When 2H-ScCuO2 (P63/mmc) (-2% uniaxial strain along [0001]) is calculated with HSE, the calculated minimum vertical band gap is 3.740 eV. As measured, unstrained ScCuO2 (3-layer polytype, R-3m) has an optical gap of 3.88 eV (powder, UV-vis absorption spectra).
We ran MGGAC on CO2 (C2/c) and found that its calculated minimum vertical band gap is 7.866 eV.
When Cd4SSeTe2 (P-42m, No. 111) is calculated with SCAN0, the calculated minimum vertical band gap is 2.075 eV.
When m-hafnium oxide (+2% biaxial strain in the (010) plane) is calculated with HSE, the calculated minimum vertical band gap is 5.814 eV. In the lab, unstrained HfO2 (monoclinic, P21/c) shows a smallest direct gap of 5.61 eV (powder, 300 K, diffuse reflectance).
When Mg<sub>3</sub>Zn<sub>2</sub>Se<sub>5</sub> (R-3m) is calculated with GGA-PBEsol, the calculated minimum vertical band gap is 0.974 eV.
We ran DFT-LDA on CdPtF<sub>6</sub> (R-3) and found that its calculated minimum vertical band gap is 2.346 eV.
We ran HLE16 on kesterite CZTSe and found that its calculated minimum vertical band gap is 0.589 eV. When it is measured, the band gap is 1.0 eV (direct).
When Fr<sub>2</sub>BaSrF<sub>6</sub> (Fm-3m) (-1% biaxial strain in the (111) plane) is calculated with HSE, the calculated minimum vertical band gap is 7.440 eV, the strain energy is 0.723 meV per atom and the average in-plane stress (σ<sub>xx</sub> + σ<sub>yy</sub>)/2 (tensile > 0) is -0.484 GPa.